PBE+D3(BJ) predicts that GaInSSe (space group R3m) (+1.6% biaxial (0001) strain at constant perpendicular cell length) has an average nearest-neighbor distance ⟨dNN⟩ of 2.524 angstrom, a shortest S–X distance (X in the first shell) of 2.538 angstrom and a largest S–ligand distance in the first coordination shell of 2.538 angstrom.

PBE+D3(BJ) predicts that NbReS2Se2 (space group R3m) (+2% biaxial strain in the (0001) plane) has a mean atomic volume of 19.2 Å³ per atom.

PET-OMat-S+D3(BJ) (machine-learned potential) predicts that Al₄SeS₃ (space group P6̄m2) has a mean atomic volume of 22.1 Å³ per atom.

DFT (LDA) gives Na3AgO (space group Pm-3m) a minimum optical phonon frequency ω_min at the Γ point (imaginary modes negative) of 89.69 cm^-1.

DFT (LDA) predicts that Pt₂Co₃ (space group C2/m) has a net magnetic moment μ of 1.16 Bohr magnetons per atom.

LAK predicts that a sheet of GeTe has a calculated smallest direct gap of 0.604 eV.

r²SCAN+D3(BJ)-ATM predicts that α-Si₃N₄ ((0001) plane strained biaxially by -2.4%) has a minimum optical phonon frequency ω_min at the Γ point (imaginary modes negative) of 198.9 cm^-1 and a one-third of the trace of the high-frequency dielectric tensor of 3.992. In the lab, unstrained Si3N4 (P63/m) shows an electronic permittivity of 4.

MS2 predicts that ZrGeSi₂O₈ (space group C2/m) (P = 2 GPa) has an effective mass of electrons of 0.92 m₀.